crystal & space group & system & method & remark & result & experimental value \\
\hline
ordered Mg0.5Hg0.5S & Cm, No. 8 & - & HSE06 & - & lattice constant a 13.60 Å; lattice constant b 4.114 Å; lattice constant c 7.047 Å; density 4.950 g/cm³; mean distance to the nearest neighbour 2.477 Å; β of the conventional cell 100.3 ° & - \\
Fe1 I1 O6 Rb1 & P312, No. 149 & 5 GPa & PET-OMat-S (machine-learned potential) & - & volume 15 Å³ per atom & - \\
As1 Cl2 F1 & Cm, No. 8 & 4 GPa & r2SCAN+D3(BJ) & doubtful: it relaxed to a cell whose proportions differ from the given one's by over 8% & mean electron effective mass 0.77 electron masses & - \\
WIr2Co & Ama2 & - & HSE06 & - & net magnetic moment 0.4 μB per atom & - \\
Cu4Co8Sn3Si & R-3m & - & vdW-DF2 & - & spin polarisation near the Fermi level -2.55 %; largest spin moment on one atom 0.164 μB & - \\
Y5ScSb6 & C2/m & -1.5% biaxial strain in the (001) plane & PET-OMat-S (machine-learned potential) & - & energy relative to the unstrained cell 3.361 meV/atom; mean in-plane stress, positive in tension -1.236 GPa & - \\
NbO2 (niobium(IV) oxide) & I41/amd, No. 141 & - & PBEsol & - & volume 12 Å³ per atom & NbO2 (I41/a): volume = 11.72 Å³/atom (diffraction) \\
Br2 Ge1 La2 & P-3m1, No. 164 & - & HSE06+D3(BJ) & doubtful: it includes the strain energy of another functional's geometry & formation energy -1.8 eV per atom & - \\
ZnS (zinc(II) sulfide) & P3m1, No. 156 & - & PBEsol & - & hole mass (harmonic mean over directions) 0.376 m_e & ZnS (phase not stated): hole mass = 0.57 m_e (weighted average) \\
In5 La1 Mn1 & P4/mmm, No. 123 & -1% isotropic strain within the (100) plane & PBEsol & - & net magnetic moment 0.4 μB per atom & - \\
Fe1 In1 Y1 & C2/m, No. 12 & - & HSE06 & doubtful: it relaxed to a cell whose proportions differ from the given one's by over 8% & density of states within about 0.2 eV of the Fermi level 0.418 states/eV per atom; spin polarisation near the Fermi level 2.89 %; largest spin moment on one atom 2.935 μB & - \\
Fe2 Pt1 W1 & I-4m2, No. 119 & - & r2SCAN & - & density of states within about 0.2 eV of the Fermi level 0.595 states/eV per atom; mean Fermi velocity 3.303 10⁵ m/s; spin polarisation near the Fermi level -22.76 %; largest spin moment on one atom 2.612 μB & - \\